With GFN1-xTB (tight binding), we obtain for ordered Sn0.125Si0.875 [C2/m] a theoretical band gap of 0.20 eV.
With PBE+D3(BJ), we obtain for a (11-20)-oriented surface of C1 Ge1 Si2 [R3m] (7.0 Å film) a work function of 4.52 eV.
With GGA-PBEsol, we obtain for a neutral Sb interstitial in Ga3AlAs3Sb [Pm] (32-atom cell) a largest shift of a host atom of 1.555 Å.
Experimentally, Au1 Cl1 (I41/amd) has a formation enthalpy of -8.6 kcal/mol (298 K). Calculations on Au1 Cl1 [I4_1/amd] with PET-MAD-S 1.6+D3(BJ) (machine-learned potential) yield a formation energy of -0.30 eV/atom.
In experiments on Ti (P63/mmc), the work function is 4.45 eV ((0001) face). Calculations on a (0001)-oriented surface of omega-phase Ti (13.2 Å film) with GGA-PBEsol yield a work function of 3.72 eV.
As measured, Na6 Se4 Zn1 (P63mc) has a = 9.311 Å (300 K, powder XRD). With GGA-PBEsol, we obtain for Na6 Se4 Zn1 [P6_3mc] a lattice constant a of 9.277 Å and a lattice constant c of 7.094 Å.
With GGA-PBE, we obtain for Si substituting for N in Sc3NTe3 [P-62m] (1 in 4) (remark: doubtful) a density of states within about 0.4 eV of the Fermi level of 0.363 states/eV per atom.
Calculations on a (001)-oriented surface of rock-salt LaAs (9.3 Å film) with GGA-PBEsol (remark: doubtful) yield a density of states within about 0.2 eV of the Fermi level of 0.054 states/eV per atom.
With WC, we obtain for a neutral tin vacancy defect (v_Sn) in Cd1 O4 Sn1 Zn1 [Pmma] (28-atom cell) (remark: doubtful: the moment doesn't fit the electron count, so bands are partly filled on this k-mesh) a net spin moment of the cell of 3.75 μB and a largest spin moment on one atom of 0.803 μB.
Measurements on Bi2Te3 (R-3m) find a = 4.35 Å and a density of 7.7 g/cm³ (rhombohedral, 293 K). Calculations on Bi2Te3 [R-3m] with PBE+D3(BJ) yield a lattice constant a of 4.383 Å, a lattice constant c of 30.14 Å, a density of 7.955 g/cm³, a mean distance to the nearest neighbour of 3.103 Å and a mean spacing of the layers of 10.05 Å.
Calculations on a (110)-oriented surface of beta-CoAl (9.9 Å film) with PET-OMat-S (machine-learned potential) yield a surface energy of 2.09 J/m2.
Calculations on nitrogen substituting for sulfur (N_S) (next to 3 Ti) in Mo1 S4 Ti1 [P-6m2] (1 in 16) with PBE+D3(BJ) (remark: doubtful: the average over energy may be far from the value at the Fermi level itself, and can even change the other way) yield a density of states within about 0.4 eV of the Fermi level of 0.194 states/eV per atom.
Calculations on ordered Zn0.5Cd0.5O [P-4m2] with PBEsol+D3(BJ) (remark: doubtful: it includes the strain energy of another functional's geometry) yield an energy of mixing from ZnO and CdO in the F-43m structure of 17.77 meV/atom.
With GGA-PBEsol, we obtain for bismuth substituting for germanium (Bi_Ge) in Ge2 Ru2 Th1 [I4/mmm] (1 in 10) a substitution energy of 1.98 eV.
With GGA-PBEsol, we obtain for a nanosheet of Mo1 S4 Ta1 a work function of 5.94 eV.
Calculations on a (110)-oriented surface of beta-Sn (4.2 Å film) with DFT-LDA (remark: doubtful) yield a density of states within about 0.2 eV of the Fermi level of 0.666 states/eV per atom.
With GGA-PBE, we obtain for a slab model of the (001) surface of Cr1 O2 (about 7 Å thick) a net magnetic moment of 0.67 μB/atom.
With EAM (force field), we obtain for a (001)-oriented surface of Al3 Cu2 Ni2 [C2/m] (17.6 Å film) a surface energy of 1.71 J/m2.
With PET-OMat-S (machine-learned potential), we obtain for a (11-20)-oriented surface of As1 Fe2 Ni2 P1 [R-3m] (3.7 Å film) a surface energy of 1.34 J/m2.
In experiments on VB (Cmcm), the formation enthalpy is -138.49 kJ/mol (298 K). Calculations on CrB-type VB [Cmcm] with r2SCAN meta-GGA (remark: doubtful: it includes the strain energy of another functional's geometry) yield a formation energy of -0.90 eV/atom.
With GGA-PBEsol, we obtain for silicon substituting for phosphorus (Si_P) in high-temperature tetragonal NbPO5 (1 in 4) (remark: doubtful: the moment doesn't fit the electron count, so bands are partly filled on this k-mesh) a net spin moment of the cell of 0.680 μB and a largest spin moment on one atom of 0.044 μB.
With DFT-LDA, we obtain for Au1 Li1 Sn2 [P-3m1] (remark: doubtful: it includes the strain energy of another functional's geometry) a formation energy of -0.35 eV/atom.
With GGA-PBE, we obtain for the (111) surface of Pt3Al [Pm-3m] (8.9 Å film) a work function of 5.11 eV.
With PET-MAD-S 1.6 (machine-learned potential), we obtain for a (101)-oriented surface of Cu1 O1 [P4_2/mmc] (7.6 Å film) a surface energy of 0.80 J/m2.
With MACE-MPA-0 (machine-learned potential), we obtain for Au1 Ga1 Te2 [R3m] an elastic constant C44 of 8.89 GPa, a Poisson's ratio (Hill average) of 0.372, a longitudinal speed of sound in a polycrystal of 2.713 km/s, a transverse speed of sound in a polycrystal of 1.223 km/s and an elastic Debye temperature of 129.3 K.
With WC, we obtain for ordered Ge0.5Si0.5O2 [Cmmm] a theoretical band gap of 3.14 eV.
With optB88-vdW, we obtain for rock-salt ZrN a density of states within about 0.2 eV of the Fermi level of 0.341 states/eV per atom and a mean Fermi velocity of 9.999 10⁵ m/s.
With GGA-PBE, we obtain for As1 K1 Mg1 [P4/nmm] a theoretical smallest direct gap of 1.155 eV.
With GGA-PBE, we obtain for I substituting for Te (3-fold site) in Ni5Te8 [P-3m1] (12.5% I) (remark: doubtful) a mean distance from the doped site to its 3 nearest neighbours of 2.718 Å.
Calculations on a neutral Hf vacancy (next to 6 C) in Hf4C3N [Pm-3m] (32-atom cell, from the pure elements) with GGA-PBEsol (remark: doubtful: it includes the strain energy of another functional's geometry) yield a formation energy of 8.71 eV.
Calculations on rock-salt MnO [Fm-3m] with DFT-LDA (remark: not the ground state) yield a net magnetic moment of 2.40 μB/atom.
Calculations on a nanosheet of S2 Ti1 [P-3m1] (3 layers) with PBE+D3(BJ) yield a cleavage energy of 0.57 J/m2.